Computed values

Crystal, Symmetry, System, Theory, Vacuum work function [eV], expt.
ErRh3Si2, Imma, "(101) surface, ending in 2 Si over ErRh2", DFT (r2SCAN), 4.59, -
Nb4VSi3(110) surface, "I4/mcm, #140", "outermost layer 2 Nb, subsurface Si", DFT (r2SCAN), 3.96, -
TiCrAs(0001) surface, "P-62m, #189", "outermost layer Cr3As2, subsurface Ti3As", DFT (r2SCAN), 4.14, -
Gd2Mo2C3(100) surface, "C2/m, #12", "outermost layer C, subsurface Gd", DFT (r2SCAN), 4.84, -
YCr4Al8(100) surface, "I4/mmm, #139", "outermost layer YAl4, subsurface Al", DFT (r2SCAN), 4.26, -
Y5Ge3, P63/mcm, "(0001) surface, ending in half a plane of Y over Y3Ge3", DFT (r2SCAN), 2.34, -
CrB-type SrGe, Cmcm, "(110) surface, ending in Sr over Ge", DFT (r2SCAN), 2.14, -
Ni3C(10-10) surface, "R-3c, #167", "outermost layer Ni3C, subsurface Ni3C", DFT (r2SCAN), 4.81, -
ZrIn(100) surface, "P4/mmm, #123", "outermost layer half a layer of In, subsurface Zr", DFT (r2SCAN), 4.20, -
Zr2WSi2(110) surface, "P4/mbm, #127", "outermost layer half a layer of Si, subsurface Zr2Si2", DFT (r2SCAN), 4.70, -
LaOs2Si2(001) surface, "I4/mmm, #139", "outermost layer Si, subsurface 2 Os", DFT (r2SCAN), 4.88, -
La2MgCu2(100) surface, "P4/mbm, #127", "outermost layer Mg, subsurface Cu", DFT (r2SCAN), 3.38, -
VCo2Ni, R-3m, "(01-12) surface, ending in VCo over 2 Ni", DFT (r2SCAN), 4.70, -
MnTa2Se4(100) surface, "C2/m, #12", "outermost layer half a layer of Mn, subsurface Se", DFT (r2SCAN), 3.68, -
TiW3(011) surface, "Immm, #71", "outermost layer W, subsurface W and W", DFT (r2SCAN), 4.07, -
Cu2GeS3(011) surface, "Imm2, #44", "outermost layer half a layer of Cu, subsurface S and Ge", DFT (r2SCAN), 4.93, -
La2Ni2Zn3Al, Cm, "(100) surface, ending in half a plane of La over La and ZnAl", DFT (r2SCAN), 2.47, -
Ti4TaN4(110) surface, "I4/m, #87", "outermost layer Ta, subsurface TiN", DFT (r2SCAN), 3.48, -
Sr2MnNbO6(101) surface, "I4/m, #87", "outermost layer O, subsurface Mn", DFT (r2SCAN), 5.54, -
Sc5SeS5(010) surface, "C2/m, #12", "outermost layer Sc5SeS5, subsurface Sc5SeS5", DFT (r2SCAN), 3.15, -
CuAl2O4 spinel(100) surface, -, "outermost layer 2 O, subsurface 2 Al and 2 O", DFT (r2SCAN), 6.33, -
SnV2O6, P-31m, "(0001) surface, ending in 3 O over 2 V", DFT (r2SCAN), 6.67, -
Ti3ZnC(111) surface, "Pm-3m, #221", "outermost layer half a layer of C, subsurface Ti3Zn", DFT (r2SCAN), 4.81, -
Zr5NiSb3(0001) surface, "P63/mcm, #193", "outermost layer Zr3Sb3, subsurface Zr2Ni", DFT (r2SCAN), 3.85, -
Zr3Cu4Ge2(10-10) surface, "P-62m, #189", "outermost layer Zr, subsurface Ge", DFT (r2SCAN), 3.40, -
ScCo6Ge4(10-11) surface, "P-6m2, #187", "outermost layer Co, subsurface 3 Ge", DFT (r2SCAN), 4.51, -
Zr3Cu4Si4(100) surface, "Immm, #71", "outermost layer Zr3Cu4Si4, subsurface Zr3Cu4Si4", DFT (r2SCAN), 4.56, -
CaFe2As2(001) surface, "I4/mmm, #139", "outermost layer half a layer of Ca, subsurface As", DFT (r2SCAN), 1.77, "work function = 2.7 eV (122-type iron arsenide, (001) face, photoemission spectroscopy)"
YNb6Sn6, P6/mmm, "(10-10) surface, ending in YNb2Sn2 over 2 Sn", DFT (r2SCAN), 3.90, -
CaSn3(100) surface, "Pm-3m, #221", "outermost layer CaSn, subsurface 2 Sn", DFT (r2SCAN), 2.91, -
Ni3Ir2(10-11) surface, "R-3m, #166", "outermost layer half a layer of Ni, subsurface Ni and Ir", DFT (r2SCAN), 4.90, -
Cu2BeSnS4(103) surface, "I-42m, #121", "outermost layer half a layer of Cu, subsurface S", DFT (r2SCAN), 5.46, -